DFT results

formula	symmetry	system	theory	remark	result	experimental value
sodium cobalt fluoride NaCoF₄	Cmmm, orthorhombic	-1% biaxial strain parallel to (001)	DFT (PBEsol)	-	maximum site-projected spin moment 3.090 μB; strain energy 1.249 meV per atom; mean in-plane stress (negative in compression) -0.964 GPa	-
tantalum cobalt germanide Ta₂Co₃Ge	P6₃/mmc, hexagonal	-	DFT (PBE)	-	maximum site-projected spin moment 0.000 μB	-
barium vanadium osmium oxide Ba₂VOsO₆	P3̄m1, trigonal	-	PBE+U	-	maximum site-projected spin moment 1.720 μB	-
La₂Mn₂GeO₉	C2/m, monoclinic	-	r2SCAN meta-GGA	-	maximum site-projected spin moment 2.910 μB	-
iron tantalum niobium oxide Fe₂TaNbO₈	Imm2, orthorhombic	-	r2SCAN meta-GGA	-	maximum site-projected spin moment 4.110 μB	-
Mn₂OS	P4̄m2, tetragonal	-	DFT (PBEsol)	-	maximum site-projected spin moment 3.738 μB	-
magnesium manganese vanadium oxide MgMn₂V₂O₈	Amm2, orthorhombic	-	r2SCAN meta-GGA	-	maximum site-projected spin moment 4.490 μB	-
CrBr2	P42/mnm	-	DFT-LDA	-	maximum site-projected spin moment 3.501 μB	-
Cu₄SnSiO₈	I4̄, tetragonal	-	LDA+U	-	maximum site-projected spin moment 0.714 μB	-
GaFeO3	R32	-1.2% biaxial strain in the (11-20) plane	DFT (PBE)	not the ground state	maximum site-projected spin moment 4.029 μB; strain energy 3.014 meV per atom; mean in-plane stress (negative in compression) -3.706 GPa	unstrained GaFeO3 (Pna21): ordered moment = 4.5 μB (for Fe, Fe2 site)
manganese cobalt aluminum silicide Mn₄Co₈AlSi₃	R3̄m, rhombohedral	-	DFT (PBE)	-	maximum site-projected spin moment 2.940 μB	-
Sc₄Mn₃Fe₅ intermetallic	P6₃/mmc, hexagonal	-	DFT (PBE)	-	maximum site-projected spin moment 1.690 μB	-
bismuth ruthenium iron oxide Bi₂RuFeO₆	R3, rhombohedral	-0.5% biaxial strain parallel to (0001)	DFT (PBEsol)	-	maximum site-projected spin moment 3.596 μB; strain energy 0.451 meV per atom; mean in-plane stress (negative in compression) -1.157 GPa	-
Eu₂AuAsP	Cmc2₁, orthorhombic	-	PBE+U	-	maximum site-projected spin moment 6.700 μB	-
magnesium iron oxide MgFeO₂	Pmmm, orthorhombic	+1% biaxial strain in (001), no Poisson relaxation	r2SCAN meta-GGA	-	maximum site-projected spin moment 3.531 μB	-
HCrO₂	Pnma, orthorhombic	-	DFT-LDA	-	maximum site-projected spin moment 3.070 μB	-